DFT results

Formula & Symmetry & System & Theory & Remark & V/N [Å³/atom] & experimental value \\
\hline
Sn$_{2}$ReMnNd$_{2}$ & P-4m2, #115 & at 4.5 GPa & DFT (PBEsol) & doubtful & 22 & - \\
Na$_{2}$CsOCl & P4/mbm, #127 & - & DFT (PBEsol) & - & 25 & - \\
GaAl$_{3}$Ir$_{2}$Zr$_{2}$ & Cm, #8 & +3% biaxial strain in the (010) plane & DFT (r2SCAN) & - & 17 & - \\
PbH$_{3}$BrClF & Pnma, #62 & at 1 GPa & rVV10 & - & 18 & - \\
PuSi$_{2}$ & Cmmm, #65 & - & hybrid DFT (HSE06) & doubtful: the cell isn't fully relaxed & 19 & PuSi2 (I41/amd): volume 17.99 Å³/atom (diffraction) \\
AlCo$_{2}$Si & Fm-3m, #225 & no spin & OFR2 & - & 11 & - \\
HgCu$_{2}$SiSSe$_{3}$ & Cm, #8 & - & DFT (r2SCAN) & - & 22 & - \\
PdTiSi & Pnma, #62 & - & optB88-vdW & - & 15 & - \\